tetragonal SbO₂ (space group P4₂/mnm, no. 136) was studied in DFT-PBE, where its electronic DOS in a window of about ±0.2 eV centered on the Fermi energy equals 0.305 states/eV per atom. Within DFT-PBE, a sheet of Fe2AsCl (+0.8% uniaxial strain along a shortest lattice vector) is found to have an electronic DOS in a window of about ±0.2 eV centered on the Fermi energy of 0.456 states/eV per atom, a DOS spin polarization near EF of 34.59 % and a maximum atom-resolved spin moment of 2.314 μ_B. Within DFT (LDA), cubic IrSn₂ (space group Fm3̄m, no. 225) is found to have an electronic DOS in a window of about ±0.2 eV centered on the Fermi energy of 0.428 states/eV per atom and a mean Fermi speed of 7.688 10⁵ m/s. cubic AgW (space group Pm3̄m, no. 221) was studied in DFT-PBEsol, where its electronic DOS in a window of about ±0.2 eV centered on the Fermi energy equals 1.230 states/eV per atom and its mean Fermi speed equals 3.849 10⁵ m/s. BaNiS2 (space group P4/nmm) (+2% uniaxial strain along [110], other dimensions held) was studied in MS2, where its electronic DOS in a window of about ±0.2 eV centered on the Fermi energy equals 0.341 states/eV per atom. trigonal NbReS₂Se₂ (space group P3m1, no. 156) was studied in DFT (LDA), where its electronic DOS in a window of about ±0.2 eV centered on the Fermi energy equals 0.745 states/eV per atom and its maximum atom-resolved spin moment equals 0.000 μ_B. RuNiAl4 (space group R-3m) (on the lattice of RuNiSi4) was studied in DFT-PBEsol, where its electronic DOS in a window of about ±0.2 eV centered on the Fermi energy equals 0.496 states/eV per atom. tetragonal Pt₂CuAl (space group P4/mmm, no. 123) (uniaxial [110] strain of +1.5%) was studied in DFT-PBEsol, where its electronic DOS in a window of about ±0.2 eV centered on the Fermi energy equals 0.180 states/eV per atom, its mean Fermi speed equals 6.236 10⁵ m/s, its E(ε) − E(0) equals 2.176 meV atom⁻¹ and its tension-positive uniaxial stress equals 3.418 GPa. Within DFT-r2SCAN, rhombohedral BiFeO₃ (space group R3m, no. 160) is found to have an electronic DOS in a window of about ±0.2 eV centered on the Fermi energy of 0.356 states/eV per atom, a DOS spin polarization near EF of -42.33 % and a maximum atom-resolved spin moment of 3.784 μ_B. When BiFeO3 (R3c) is measured, the ordered moment is 3.9 μB (for Fe, give or take 0.2, including the spin that spreads onto neighbouring oxygen, at 5 K, by inelastic neutron scattering, on a single crystal). Within r²SCAN+rVV10, orthorhombic IrNiSi₂ (space group Pmn2₁, no. 31) is found to have an electronic DOS in a window of about ±0.2 eV centered on the Fermi energy of 0.151 states/eV per atom. trigonal GaBBi₂ (space group P3m1, no. 156) ((0001)-plane biaxial strain: +0.8%) was studied in PBEsol+D3(BJ), where its electronic DOS in a window of about ±0.2 eV centered on the Fermi energy equals 0.226 states/eV per atom. B2 CdLa was studied in r²SCAN+SOC, where its electronic DOS in a window of about ±0.2 eV centered on the Fermi energy equals 1.324 states/eV per atom and its mean Fermi speed equals 2.943 10⁵ m/s. orthorhombic Fe₃Co₂Pd (space group Cmmm, no. 65) was studied in revPBE, where its electronic DOS in a window of about ±0.2 eV centered on the Fermi energy equals 0.940 states/eV per atom, its DOS spin polarization near EF equals -71.85 % and its maximum atom-resolved spin moment equals 2.951 μ_B. Within DFT-PBE, Y2BiO2 (space group I4/mmm) (remark: doubtful) is found to have an electronic DOS in a window of about ±0.2 eV centered on the Fermi energy of 0.122 states/eV per atom. NiAs-type MoN (space group P6₃/mmc, no. 194) was studied in DFT (LDA), where its electronic DOS in a window of about ±0.2 eV centered on the Fermi energy equals 0.492 states/eV per atom and its mean Fermi speed equals 6.777 10⁵ m/s. Within RPBE, HfTa3NbC5 (space group Imm2) (+1.5% biaxial strain in the (001) plane) is found to have an electronic DOS in a window of about ±0.2 eV centered on the Fermi energy of 0.293 states/eV per atom.